According to DFT (LDA), monoclinic ordered Cd0.25Hg0.5Zn0.25Te0.5S0.5 [Cm, monoclinic] (remark: doubtful: it includes the strain energy of another functional's geometry) has a formation enthalpy of -0.33 eV per atom. According to PET-OMAD-S (machine-learned potential), orthorhombic Sr3Ga2SnGe [Imm2, orthorhombic] has a cell volume per atom of 28.4 Å³ per atom. According to DFT (PBEsol), monoclinic YAlPAs [Cc, monoclinic] has a formation enthalpy of -0.87 eV per atom. According to DFT (PBEsol), trigonal AlSiCN [P3m1, trigonal] ((11-20) plane strained biaxially by -3%) has a lowest optical phonon frequency at Γ (imaginary shown as negative) of 238.8 1/cm, an isotropic average of the lattice thermal conductivity tensor at room temperature of 342.3 W/m-K, a κ_lat ⊥ c at room temperature of 384.5 W/m-K, a lattice thermal conductivity parallel to c (300 K) of 257.8 W/m-K and an average lattice thermal conductivity of the isotopically pure crystal at room temperature of 355.3 W/m-K. At the hybrid DFT (HSE06) level, NbPO5 [P4/nmm] shows a computed E_g (direct) of 5.190 eV. At the rMS-RPBEl level, CaMgAgY [F-43m] (+1.2% uniaxial strain along [110]) shows a cell volume per atom of 27.4 Å³ per atom. According to r²SCAN-L, MgPt2In [I4/mmm] (+3% biaxial strain in the (001) plane) has a density of states within about 0.2 eV of the Fermi energy of 0.470 states/eV per atom, a Fermi velocity averaged over the Fermi surface of 6.769 10⁵ m/s, a strain energy per atom of 9.208 meV per atom and an average in-plane stress (σ_xx + σ_yy)/2 (tensile > 0) of 1.880 GPa. At the hybrid DFT (HSE06) level, Pt3Cd [Pm-3m] (on the lattice of Pt3In) (remark: without LO-TO splitting) shows a top zone-centre optical mode of 188 1/cm. In the lab, unstrained Ti6O (P-31m) shows a volume of 15.43 Å³/atom (diffraction). According to DFT (PBEsol), trigonal Ti6O [P-31m, trigonal] (-1% uniaxial strain parallel to [11-20]) has a cell volume per atom of 14.8 Å³ per atom. As measured, TeO2 (P41212) has a volume of 14.70 Å³/atom (diffraction). At the r²SCAN+D3(BJ) level, orthorhombic TeO2 (tellurium(IV) oxide) [Aea2, orthorhombic] shows a cell volume per atom of 14.3 Å³ per atom. According to DFT (r2SCAN), SnS2 [P21] has a cell volume per atom of 30.0 Å³ per atom. According to PET-OMat-S (machine-learned potential), FeCoTe2 [P-3m1] has a highest zone-center phonon frequency of the computed cell of 216.9 1/cm and an enthalpy of mixing ΔH_mix from the P63/mmc end members CoTe and FeTe of 17.95 meV per atom.